First-principles data

| crystal | symmetry | experiment | theory | result |
|---|---|---|---|---|
| MgPbTeO<sub>6</sub> | No. 149 | - | DFT (r2SCAN) | crystallographic density D<sub>x</sub> 7.13 g/cm³; E<sub>hull</sub> (compound itself excluded from the hull) 22 meV per atom; atomization energy per atom 4.14 eV/atom |
| calcite-type GaBO<sub>3</sub> | - | volume 8.53 Å³/atom (100 K, diffraction) | DFT (r2SCAN) | cell volume per atom 8.6 Å³ per atom |
| CuSe<sub>2</sub>Cl | No. 14 | - | r2SCAN+rVV10 | crystallographic density D<sub>x</sub> 4.58 g/cm³; E<sub>hull</sub> (compound itself excluded from the hull) -24 meV per atom; atomization energy per atom 3.09 eV/atom |
| Rh<sub>3</sub>GaTe<sub>6</sub> | No. 162 | - | DFT (r2SCAN) | crystallographic density D<sub>x</sub> 7.99 g/cm³; E<sub>hull</sub> (compound itself excluded from the hull) 115 meV per atom; atomization energy per atom 3.65 eV/atom; total density of states (TDOS) at E<sub>F</sub> 0.37 per eV per atom |